First-principles data

When Ti2N2O (Cmc21, No. 36) is calculated with WC (remark: doubtful: it includes the strain energy of another functional's geometry), the formation energy is -1.8 eV/atom.
We ran PET-OMat-S (machine-learned potential) on Nb2Mo3Co3 (Amm2, No. 38) and found that its formation energy is 0.2 eV/atom.
When Hf5Al2C3 (R-3m, No. 166) is calculated with rSCAN (remark: doubtful: it includes the strain energy of another functional's geometry), the formation energy is -0.9 eV/atom.
We ran PW91 on CoIrNi2Si4 (Pm, No. 6) and found that its formation energy is -0.5 eV/atom.
We ran optB88-vdW on Au2In (P63/mmc) (remark: doubtful: it includes the strain energy of another functional's geometry) and found that its formation energy is -0.1 eV/atom.
When RbNaH2O2 (Pm, No. 6) is calculated with SevenNet-l3i5+D3(BJ) (machine-learned potential), the formation energy is -1.3 eV/atom.
When TiSi7C8 (P3m1, No. 156) is calculated with PET-OMat-S (machine-learned potential), the formation energy is -0.2 eV/atom.
We ran AM05 on CuInS2 (Pmn21) (remark: doubtful: it includes the strain energy of another functional's geometry) and found that its formation energy is -0.4 eV/atom. Measurements on CuInS2 (I-42d) find a formation enthalpy of -222 kJ/mol, or -0.574 eV per atom (give or take 0.034, from 902 to 1,110 K, by Knudsen-cell mass spectrometry).
We ran MACE-MPA-0+D3(BJ) (machine-learned potential) on zirconium germanate (I-4m2, No. 119) and found that its formation energy is -2.6 eV/atom.
When ordered ZnS0.5Se0.5 (R3m, No. 160) is calculated with PBE+D3(BJ), the formation energy is -0.8 eV/atom.
We ran r²SCAN on Zn3BN3 (P4/mmm, No. 123) (remark: doubtful: it includes the strain energy of another functional's geometry) and found that its formation energy is -0.1 eV/atom.
We ran PBE on FePt (R-3m) and found that its formation energy is -0.1 eV/atom. In the lab, FePt (P4/mmm) shows a formation enthalpy of -45.9 kJ/mol (give or take 0.02).
When Sr2BN2Br (R-3m) is calculated with BLYP, the formation energy is -1.6 eV/atom.
We ran PBEsol on ordered Sc0.5Ga0.5N (I41/amd, No. 141) and found that its formation energy is -1.1 eV/atom.
When ordered Ge0.75Si0.25 (C2/m, No. 12) is calculated with PET-MAD-S 1.6 (machine-learned potential), the formation energy is 0.0 eV/atom.
We ran PBEsol on EuAgNiP2 (I-4m2, No. 119) and found that its formation energy is -0.7 eV/atom.